Ta2MnB2 in P4/mbm was studied in r2SCAN+rVV10, where its largest atom-resolved magnetic moment equals 1.28 μB, its saturation magnetisation μ_0M_s equals 0.00 T, its Fermi-level spin polarization magnitude equals 0.00 % and its energy advantage of parallel spin alignment over the best alternative arrangement equals -24 meV per magnetic atom.
BaGeTeO6 in P312 was studied in r2SCAN+rVV10, where its magnetization M equals 0.00 μB per atom.
Within DFT-HSE06, AgZn2AlSe4 in I-42m is found to have a theoretical band-gap energy of 2.16 eV.
Na2ZnSn3 in Cm was studied in DFT-r2SCAN, where its second-largest principal plasma energy ħω_p as a fraction of the largest equals 0.78, its fraction of incident solar radiation absorbed by a flat surface equals 46 %, its visible light transmittance of a film 10 nm thick equals 17 %, its plasmonic figure of merit −ε′/ε″ at 633 nm equals 0.00, its reflectivity at 633 nm equals 52 % and its reflectance contrast between polarisations at 633 nm equals 8 points.
Within r2SCAN+rVV10, NaErTi2O6 in Pmn21 is found to have an E_f of -3.40 eV/atom.
NaPaO3 in Pm-3m was studied in DFT-r2SCAN, where its V/N equals 16.2 Å3/atom.
trititanium aluminide (Ti3Al) in P63/mmc was studied in DFT-PBEsol, where its rigidity modulus equals 63 GPa and its Young's modulus (Y) equals 161 GPa. As measured, it has a shear modulus of 59 GPa and a Young's modulus of 145 GPa (α2).
BaAs2(021) surface in Pc was studied in r2SCAN+rVV10 (remark: may be polar), where its surface energy σ equals 0.61 J m⁻².
Within DFT-r2SCAN, zincblende beryllium selenide in F-43m is found to have a V/N of 17.2 Å3/atom.
PdAg5(151) surface in Cmmm was studied in DFT-r2SCAN, where its surface energy σ equals 1.10 J m⁻².
Hf3AlB8 in P6/mmm was studied in DFT-r2SCAN, where its 300 K resistivity of 8-nm-wide square nanowires calculated with the r²SCAN functional equals 29.6 μΩ·cm.
cubic iron germanide was studied in Meep, on r2SCAN, where its wire-grid PER at 193 nm equals 22.7 dB and its pass-axis transmittance of the wire grid at 193 nm equals 37 %.
Within r2SCANh, Ga2BP3O12 in P63/m is found to have a magnetization M of 0.00 μB per atom.
Mn2Fe3Al4 in P-3m1 (double counting: fixed, kelvin: 600, wavelength: 633) was studied in r2SCAN+DMFT at 600 K with a fixed double counting, paramagnetic, from the conductivity under 0.5 eV, where its plasma energy ħω_p from σ_1(ω) below 0.5 eV in dynamical mean-field theory equals 3.79 eV.
Within r2SCAN+rVV10, Tl2MnCl4 in P21/m is found to have a largest atom-resolved magnetic moment of 4.19 μB, a saturation magnetisation μ_0M_s of 0.00 T and an energy advantage of parallel spin alignment over the best alternative arrangement of -2 meV per magnetic atom.
Within perturbation theory (r2SCAN), Ge2SiSe6 in C2/c is found to have a high-frequency dielectric constant used as input to AMSET of 7.0.
aluminum phosphate (AlPO4) in I-4 was studied in r2SCAN+rVV10, where its crystal density equals 2.28 g/cc, its formation energy ΔE_cp relative to the most competing phases equals 21 meV atom⁻¹ and its cohesive energy of the solid equals 5.98 eV/atom. Experiment gives AlPO4 (berlinite, P3121) a density of 2.616 g/cm³ (X-ray cell).
TiP-type hafnium phosphide in P63/mmc was studied in DFT-r2SCAN, where its λ⟨ω²⟩ (r2SCAN) equals 149 meV² and its Allen-Dynes logarithmic average frequency ω_ln calculated with the r2SCAN functional equals 16.3 meV.
Within linear response in r2SCAN, Ca3AgAl3Ge2 in P-62m is found to have a dimensionless e-ph coupling constant of 0.18.
CuAuS in Cmcm (temperature: 100) was studied in DFT-r2SCAN, where its c-axis phonon thermal conductivity κ_ph at T = 100 K (Boltzmann transport equation, r²SCAN meta-GGA) equals 11.05 W m⁻¹ K⁻¹.
Within DD-RSH-CAM with spin-orbit coupling, K2CdSnO4 in C2 is found to have a theoretical minimum direct energy gap less the fundamental gap with the dielectric-dependent range-separated hybrid DD-RSH-CAM of 0.00 eV.
Within HSE06+D3, Ho2CCl2 in R-3m (remark: 4f moments left out) is found to have a magnetization M of 0.00 μB per atom.
Sr2Si in Pnma was studied in HSE06, with r2SCAN's spin-orbit correction, where its theoretical photodiode E_g equals 0.70 eV.
AlSiCN in Pmn21 (temperature: 300) was studied in DFT-r2SCAN, where its κ_L along the highest-κ direction at 300 K (r2SCAN, BTE) equals 294.27 W m⁻¹ K⁻¹, its average lattice thermal conductivity κ_L at 300 K without isotope scattering (Boltzmann transport equation, r2SCAN) equals 262.08 W m⁻¹ K⁻¹, its 4-phonon to total scattering rate ratio for heat-carrying modes (phonon BTE, r2SCAN, 300 K) equals 1.6 %, its Λ_50 at 300 K (phonon BTE, r2SCAN) equals 441.7 nm, its aa component of the lattice thermal conductivity tensor at 300 K (BTE with r2SCAN force constants) equals 294.27 W m⁻¹ K⁻¹ and its lattice contribution to the thermal conductivity along b at 300 K (Boltzmann transport, r2SCAN meta-GGA) equals 237.48 W m⁻¹ K⁻¹.